Calculated properties

DFT-LDA run on scheelite-type CaMoO₄ in I4₁/a, -2% (001) biaxial strain finished: atomic volume = 12 Å³ per atom; vs measured: unstrained CaMoO4 (I41/a): volume 12.99 Å³/atom (298 K, diffraction)
HSEsol run on ordered BaCd₀.₅Zn₀.₅OS in P3m1 finished: calculated Eg = 3.1 eV
WC run on VO (vanadium oxide) in P6₃mc finished: near-Fermi-level density of states (DOS, window half-width ≈ 0.4 eV) = 1.042 states/eV per atom
HSE12 run on TlCuSe in P63/mmc finished: onset energy of strong light absorption (abs. coeff. 10/μm) = 2.366 eV, R at 589 nm = 32.54 %, RI at 589 nm = 3.643, extinction coefficient k at 589 nm = 0.209, RI at 193 nm = 1.837, extinction coefficient k at 193 nm = 2.074
PBEsol+SOC run on Mn-Cu-Zn compound MnCuZn₆ in P4/mmm, +2% (001) biaxial strain finished: near-Fermi-level density of states (DOS, window half-width ≈ 0.2 eV) = 0.326 states/eV per atom, highest spin moment of any atom = 2.981 μB, largest magnitude of the atomic orbital moment μL = 0.012 μB
DFT (PBEsol) run on Sr-Pd-In compound SrPd₂In in R3̄m finished: E_form = -0.6 eV atom⁻¹
HSE06+D3(BJ) run on C₃H₃ClN₂O₃ in P2₁/m (remark: doubtful: it includes the strain energy of another functional's geometry) finished: E_form = -0.1 eV atom⁻¹
r2SCAN meta-GGA run on Hf-Zr-Rh compound Hf₄ZrRh in P4/mmm, uniaxial [001] strain of -1% finished: a-axis lattice constant = 3.234 Å, cell parameter along the c axis = 11.81 Å, mass per unit volume = 12.21 g cm⁻³, average distance from each atom to its closest neighbor = 2.958 Å, shortest bond length from Rh to its first coordination sphere = 2.805 Å, longest Rh bond length in the first coordination shell = 2.805 Å